CuO (space group P42/mmc) by r2SCAN+rVV10 => calculated band-gap energy 0.4 eV
Ti3V2MoB12 (space group #191) by HSE06 => calculated band-gap energy 0.0 eV
Pb2SbBr (space group #166) by HSE06 with spin-orbit coupling => calculated band-gap energy 0.0 eV
BaMg2In2N4 (space group P3m1) by r2SCAN => calculated band-gap energy 0.9 eV
TiSn2As4 (space group #11) by r2SCAN+rVV10 => calculated band-gap energy 0.0 eV
Tl3PbNi4O14 (space group #51) by r2SCAN => calculated band-gap energy 0.0 eV
ordered Sb2Se2.5S0.5 (space group #164) by r2SCAN+rVV10 => calculated band-gap energy 0.2 eV
ZnMnGeO4 (space group #62) by r2SCAN+U => calculated band-gap energy 1.8 eV
CsZnBi (space group #63) by HSE06 => calculated band-gap energy 0.9 eV
RbFeO2 (space group #167) by r2SCAN+U => calculated band-gap energy 3.8 eV
TaRh3Ge3 (space group #1) by r2SCAN => calculated band-gap energy 0.0 eV
In2CrTe6 (space group #15) by r2SCAN+rVV10 => calculated band-gap energy 0.4 eV
SbF3 (space group #40) by r2SCAN+rVV10 => calculated band-gap energy 5.1 eV; vs experiment: optical gap 4.3 eV (UV-vis-NIR absorption edge)
AlPO4 (space group Cm) by DD-RSH-CAM => calculated band-gap energy 8.3 eV; vs experiment: AlPO4 (phase not stated): optical gap 8.1 eV
Mg2InRuO6 (space group #146) by HSE06 => calculated band-gap energy 2.6 eV
YZrAsS5 (space group P21) by r2SCAN+rVV10 => calculated band-gap energy 1.4 eV
CsOsO4 (space group #88) by HSE06 => calculated band-gap energy 1.4 eV
Al2SiTe (space group #122) by HSE06 => calculated band-gap energy 1.6 eV
InTaF3 (space group P-1) by r2SCAN => calculated band-gap energy 0.0 eV
TcAs4 (space group #2) by HSE06 => calculated band-gap energy 0.9 eV
BaMnCrO6 (space group #26) by r2SCAN+U => calculated band-gap energy 1.8 eV
MnInO3 (space group #185) by r2SCAN => calculated band-gap energy 0.8 eV
Sr2N2Se (space group #141) by HSE06 => calculated band-gap energy 1.8 eV
CuFeTeO5F (space group #33) by r2SCAN+U => calculated band-gap energy 2.0 eV
CoMo2S4 (space group #12) by r2SCAN => calculated band-gap energy 0.0 eV
Zr3Nb4N8 (space group #8) by r2SCAN => calculated band-gap energy 0.0 eV
Cd2Au2S3 (space group #22) by HSE06 => calculated band-gap energy 0.8 eV
TiO2 (space group #15) by HSE06 => calculated band-gap energy 5.2 eV; vs experiment: TiO2 (phase not stated): band gap 3.2 eV
La12Cu5Si3BSe12S16 (space group #1) by HSE06 => calculated band-gap energy 2.4 eV
Cu2TaIr3S8 (space group #121) by HSE06 => calculated band-gap energy 1.8 eV
MgAl4Sb5 (space group #82) by r2SCAN => calculated band-gap energy 0.0 eV
ordered Hg0.5Cd0.5Te0.5Se0.5 (space group #160) by HSE06 => calculated band-gap energy 0.4 eV